First-principles data

SrPbCl4, (11-20)-oriented slab, about 8 Å thick ({110} on the underlying cubic axes), with Ca for the outermost Pb / GGA-PBE / electron affinity (EA): 2.15 eV
MgGeN2 in P3m1, (11-20) surface, 9.7 Å film / PBE+D3(BJ) / electron affinity (EA): 3.99 eV
AlS, two-dimensional structure / HSE / electron affinity (EA): 3.67 eV
SnSiP2, two-dimensional structure / GGA-PBEsol (remark: doubtful) / electron affinity (EA): 4.36 eV
Mg2Cd2I5Cl3, two-dimensional structure / GGA-PBEsol / electron affinity (EA): 4.01 eV
RbKCl2 in P4/mmm, (110) surface, 9.4 Å film / LDA / electron affinity (EA): 1.45 eV
zinc-blende InP in F-43m, (110) surface, 8.4 Å film / GGA-PBEsol / electron affinity (EA): 3.98 eV [experiment: electron affinity = 4.38 eV (single crystal, (110) face, photoelectric threshold minus gap)]
zinc-blende GaSb(110) slab, 8.6 Å film / GGA-PBEsol / electron affinity (EA): 4.05 eV [experiment: electron affinity = 4.06 eV (single crystal, (110) face, photoelectric threshold minus gap)]
HgS(10-10) slab in P6_3mc, 7.4 Å film / r2SCAN+D3(BJ) / electron affinity (EA): 5.01 eV
BNbO4 in I41/amd, (110) surface, 8.9 Å film / PW91 / electron affinity (EA): 5.32 eV
WMoS2Se2 in Cm, two-dimensional structure, 2 layers / PBE+D3(BJ) (remark: doubtful) / electron affinity (EA): 3.94 eV
HfSiO4 in F-43m, (110) surface, 11.7 Å film / PBE0@PBE / electron affinity (EA): 3.80 eV
Ag3AuS2 in R32, (0001) surface, 5.5 Å film / LDA / electron affinity (EA): 5.14 eV
SnSiO4(010) slab in Cmmm, 12.9 Å film / GGA-PBE / electron affinity (EA): 5.76 eV
In2GaP2As(100) slab in Imm2, 8.3 Å film / HSE06@PBE / electron affinity (EA): 3.71 eV
2H-WS2 in P6_3/mmc, two-dimensional structure, 4 layers / HSE06@PBE / electron affinity (EA): 3.73 eV [experiment: WS2 (R3m): electron affinity = 3.62 eV (film, 1 layer, inverse photoemission with UPS)]
rock-salt MgS(001) slab in Fm-3m, 15.7 Å film / HSE06@PBE / electron affinity (EA): 2.33 eV
hexagonal InN(11-20) slab, 7.1 Å film / GGA-PBE / electron affinity (EA): 4.78 eV [experiment: InN (P63mc): electron affinity = 5.8 eV]
diamond cubic Si in Fd-3m, (111) surface, 12.6 Å film, hydrogen-capped / LDA / electron affinity (EA): 4.00 eV
AlInGaPSb2(110) slab in C222_1, 17.2 Å film / LDA / electron affinity (EA): 3.90 eV
Ge2SiC3 in Cm, (010) surface, 6.4 Å film / LDA / electron affinity (EA): 4.50 eV
InSe in R3m, two-dimensional structure, 2 layers / LDA / electron affinity (EA): 4.93 eV [experiment: InSe (layered, R3m): electron affinity = 4.45 eV (few layers)]
GeSiO4(001) slab in P2_1, 7.1 Å film / GGA-PBE / electron affinity (EA): 5.18 eV
α-Bi2Te3, two-dimensional structure, 1 layer / r2SCAN+D4 / electron affinity (EA): 4.34 eV [experiment: Bi2Te3 (R-3m): electron affinity = 5.2 eV]
NaSbTe2(11-20) slab in P3m1, 13.0 Å film / HSE06@PBE (remark: doubtful: the cells may differ in a second way, such as a distortion that only some of them made, so their differences needn't come from the stated change) / electron affinity (EA): 4.25 eV
diamond-cubic Ge in Fd-3m, (001) surface, 5.8 Å film, hydrogen-capped / GGA-PBE / electron affinity (EA): 3.47 eV
Ge2Si(100) slab in C2/m, 6.0 Å film, hydrogen-capped / GGA-PBE / electron affinity (EA): 3.14 eV
α-quartz GeO2(0001) slab in P3_121, 7.6 Å film / HSE06@PBE / electron affinity (EA): 5.08 eV
Ba2SnO4, (001)-oriented slab, about 13 Å thick, with Sr for the outermost Ba / GGA-PBE / electron affinity (EA): 1.99 eV
lithium niobate-type ZnGeO3(11-20) slab, 7.6 Å film / GGA-PBE / electron affinity (EA): 5.63 eV
GeBiSbSe4 in R3m, two-dimensional structure, 1 layer / rev-vdW-DF2 (remark: doubtful) / electron affinity (EA): 5.86 eV
GaNbO4 in Cmmm, (010) surface, 13.4 Å film / r²SCAN / electron affinity (EA): 5.19 eV